When ReSnW [I4/mmm] is calculated with DFT-HSE06, the theoretical energy gap is 0.00 eV.

We ran GW (G0W0@r²SCAN) on a (100)-oriented surface of ordered SrSe₀.₈Te₀.₂ [I4/m] (slab thickness = 9.9 Å) and found that its theoretical energy gap is 4.12 eV.

We ran DFT-HSE06 on a (010)-oriented surface of BiFrPb [Imm2] (slab thickness = 7.2 Å) and found that its theoretical energy gap is 1.34 eV.

We ran PBEsol+DMFT on a (001)-oriented film of Ga₅Ir₆Ni (roughly 13 Å in thickness, corresponding to a {110} face of the cubic parent) and found that its theoretical energy gap is 0.00 eV.

We ran B3LYP on Sr2Y2Cu2SeSTe4 [Amm2] and found that its theoretical energy gap is 1.81 eV.

Measurements on bulk Bi2Se2Te (alloy, R-3m) find a band gap of 0.25 eV (ARPES at 10-80 K). We ran HSE12s on a (100)-oriented surface of Bi₂Se₂Te [Immm] (slab thickness = 10.6 Å) and found that its theoretical energy gap is 0.75 eV.

We ran HISS on Hf₃InTi [Cmcm] and found that its theoretical energy gap is 0.00 eV.

When ordered Cs₀.₂₅Rb₀.₂₅K₀.₅CaSb [I4mm] is calculated with DFT (LDA), the theoretical energy gap is 1.31 eV.

When ClH₂K₃ [P3̄m1] is calculated with GW (G0W0@PBEsol), the theoretical energy gap is 6.03 eV.

When the (110) surface of Ti2NiAu [P4mm] (11.1 Å film) is calculated with DFT-HSE06, the theoretical energy gap is 0.00 eV.

When a (100)-oriented surface of Hf₅In₂ [C2/m] (slab thickness = 18.9 Å) is calculated with HSE12s, the theoretical energy gap is 0.00 eV.

When a (112̄0)-oriented surface of Hg₂U [P6/mmm] (slab thickness = 10.1 Å) is calculated with DFT-HSE06, the theoretical energy gap is 0.00 eV.

When a (100)-oriented surface of Co₄MnNi₄ [I4/mmm] (slab thickness = 14.8 Å) is calculated with HSE12, the theoretical energy gap is 0.00 eV.

We ran DFT (LDA) on a (010)-oriented surface of SbTi₅ [Cmmm] (slab thickness = 6.5 Å) and found that its theoretical energy gap is 0.00 eV.

When the (11-20) surface of Y4SnC2Bi [P-6m2] (7.2 Å film) is calculated with HISS, the theoretical energy gap is 0.00 eV.

When a two-dimensional structure of ordered ReSe₀.₅Te₁.₅ [P1̄] (1L) is calculated with BEEF-vdW, the theoretical energy gap is 0.99 eV.